When CsIrSe2 [R-3m] is calculated with SevenNet-l3i5 (machine-learned potential), the stiffness matrix element C44 is 20.44 GPa, the ν$_{VRH}$ is 0.334, the speed of sound (longitudinal, polycrystalline) is 3.493 km/s, the aggregate shear-wave velocity V$_{S}$ is 1.746 km/s and the Debye temperature Θ$_{D}$ from the average sound velocity is 195.9 K. We ran DFT (r2SCAN) on Ba$_{2}$Au$_{2}$SnAs [P$\bar{6}$m2, #187] and found that its mean atomic volume is 29.9 A^3/atom. We ran DFT (PBEsol) on TiO2(B) [C2/m] (+1% uniaxial strain along [010]) and found that its strain energy E$_{s}$ is 0.895 meV/atom and its uniaxial tensile stress (negative in compression) is 2.434 GPa. When Ru3PtAl4 [Pmmm] is calculated with DFT (PBEsol), the mean density of states in a window of roughly ±0.2 eV centred on E$_{F}$ is 0.548 states/eV per atom, the VRH shear modulus G is 114.4 GPa, the aggregate Young's modulus Y (VRH) is 292.1 GPa, the ν$_{VRH}$ is 0.277, the speed of sound (longitudinal, polycrystalline) is 6.270 km/s and the aggregate shear-wave velocity V$_{S}$ is 3.483 km/s. When BeLi$_{2}$Cl$_{4}$ [I$\bar{4}$2m, #121] is calculated with hybrid DFT (HSE06), the bulk modulus B is 18 GPa. When Zn$_{2}$ScSn [P4/mmm, #123] is calculated with DFT (PBEsol), the lowest ω$_{opt}$(Γ) (< 0 if imaginary) is 92.75 cm^-1, the phonon-limited in-plane resistivity ρ$_{ab}$ at 300 K is 10.23 μΩ-cm, the e-ph resistivity at 300 K (I ∥ c) is 11.82 μΩ-cm, the e-ph coupling constant is 0.259 and the electron MFP at 300 K is 14.15 nm. When BaCaPBr [R3m, #160] is calculated with DFT (PBEsol), the lowest ω$_{opt}$(Γ) (< 0 if imaginary) is 67.51 cm^-1, the mean clamped-ion dielectric constant is 6.045, the direction-averaged lattice contribution to the thermal conductivity at 300 K is 1.342 W/(m·K), the in-plane (⊥ c) lattice thermal conductivity at 300 K is 1.559 W/(m·K), the c-axis κ$_{lat}$ at 300 K is 0.908 W/(m·K) and the Tr(κ$_{L}$)/3 at 300 K with zero isotopic mass variance is 1.348 W/(m·K). We ran DFT (r2SCAN) on BaYB2O6 [R-3] (on the lattice of BaScB2O6) and found that its lowest ω$_{opt}$(Γ) (< 0 if imaginary) is -71.69 cm^-1. We ran DFT (PBEsol) on rhombohedral BaTiO3 [R3m] (at 5 GPa) and found that its bulk modulus B is 163 GPa. When BaTiO3 (rhombohedral perovskite, R3m) is measured, the bulk modulus is 124 GPa (175 K, high-pressure neutron powder diffraction). When CaHe$_{2}$TiF$_{6}$ [Fm$\bar{3}$m, #225] is calculated with r2SCAN+D3(BJ), the calculated lowest direct bandgap is 5.397 eV. When Ti8NbVCo2 [I4/mmm] (+3% biaxial strain in the (001) plane) is calculated with DFT (r2SCAN), the mean density of states in a window of roughly ±0.4 eV centred on E$_{F}$ is 1.498 states/eV per atom. We ran hybrid DFT (HSE06) on Ta3Cd [Cmmm] and found that its calculated bandgap energy is 0.00 eV. We ran SevenNet-l3i5 (machine-learned potential) on Cu$_{4}$Hg$_{2}$SiGeS$_{8}$ [Pm, #6] and found that its VRH shear modulus G is 23.74 GPa, its aggregate Young's modulus Y (VRH) is 63.65 GPa, its ν$_{VRH}$ is 0.341, its speed of sound (longitudinal, polycrystalline) is 4.333 km/s, its aggregate shear-wave velocity V$_{S}$ is 2.131 km/s and its Debye temperature Θ$_{D}$ from the average sound velocity is 262.0 K. When Ta$_{4}$Mo [C2/m, #12] is calculated with DFT (r2SCAN), the e-ph coupling constant is 0.694 and the electron MFP at 300 K is 4.212 nm. We ran BEEF-vdW on CaZnGa$_{3}$ [I$\bar{4}$m2, #119] and found that its formation energy from the elements is -0.35 eV/atom. We ran DFT (r2SCAN) on NaSr$_{2}$AcTe$_{2}$Se$_{2}$ [P2/m, #10] (+2% strain applied along the [010] axis) and found that its mean atomic volume is 34.2 A^3/atom. We ran DFT (LDA) on LaRhSi$_{3}$ [I4mm, #107] and found that its formation energy from the elements is -0.91 eV/atom. We ran r2SCAN+SOC on Ti$_{3}$C$_{2}$Ge MAX phase (+1.6% equibiaxial strain in (0001)) and found that its mean atomic volume is 12.6 A^3/atom. We ran DFT (PBEsol) on RbIrSe$_{2}$ [R$\bar{3}$m, #166] (cell parameters taken from KIrSe$_{2}$) (remark: without LO-TO splitting) and found that its highest optical phonon frequency at Γ is 226 cm^-1. When TaNiCo$_{4}$ [F$\bar{4}$3m, #216] is calculated with PET-OMat-S (machine-learned potential), the mean atomic volume is 12.0 A^3/atom. When Y$_{3}$GaAlN$_{5}$ [I4mm, #107] is calculated with DFT (PBEsol), the formation energy from the elements is -1.14 eV/atom. We ran hybrid DFT (HSE06) on C49 TiSi2 [Cmcm] and found that its mean atomic volume is 14.0 A^3/atom. Measurements on TiSi2 (Fddd) find a volume of 14.14 Å³/atom (diffraction). We ran hybrid DFT (HSE06) on trimanganese silicide [Pm$\bar{3}$m, #221] (remark: doubtful) and found that its formation energy from the elements is 0.06 eV/atom. As measured, Mn3Si (Fm-3m) has a formation enthalpy of -136.8 kJ/mol, or -0.35451 eV/atom. We ran DFT (PBEsol) on Hg$_{2}$SSe [P3m1, #156] (remark: without LO-TO splitting) and found that its highest optical phonon frequency at Γ is 243 cm^-1. We ran r2SCAN+rVV10 on Sr$_{2}$CoIrIn$_{4}$ [Amm2, #38] and found that its mean density of states in a window of roughly ±0.2 eV centred on E$_{F}$ is 0.645 states/eV per atom. When ZrWMo [I4mm, #107] is calculated with hybrid DFT (HSE06), the calculated bandgap energy is 0.00 eV. We ran DFT (r2SCAN) on NiV$_{2}$Te$_{4}$ [C2/m, #12] and found that its lowest ω$_{opt}$(Γ) (< 0 if imaginary) is 66.76 cm^-1. We ran DFT (r2SCAN) on Ti$_{2}$RuZn [P4/mmm, #123] (under uniaxial strain of +2% in the [001] direction, other dimensions fixed) (remark: without LO-TO splitting) and found that its highest optical phonon frequency at Γ is 302 cm^-1. We ran AM05 on lutetium arsenate [P4/nbm, #125] and found that its mean atomic volume is 11.2 A^3/atom. When LuAsO4 (I41/amd) is measured, the volume is 12.53 Å³/atom (diffraction). When Ca$_{2}$BiSb$_{2}$ [Immm, #71] is calculated with DFT (LDA), the mean density of states in a window of roughly ±0.2 eV centred on E$_{F}$ is 0.408 states/eV per atom. When Sb2SO6 [C2/c] (-0.75% biaxial strain in the (010) plane) is calculated with DFT (PBEsol), the static relative permittivity is 20.5. When CrAg$_{8}$ [I4/mmm, #139] is calculated with MACE-MPA-0 (machine-learned potential), the stiffness matrix element C44 is 45.69 GPa, the ν$_{VRH}$ is 0.350, the speed of sound (longitudinal, polycrystalline) is 3.658 km/s, the aggregate shear-wave velocity V$_{S}$ is 1.759 km/s and the Debye temperature Θ$_{D}$ from the average sound velocity is 225.0 K.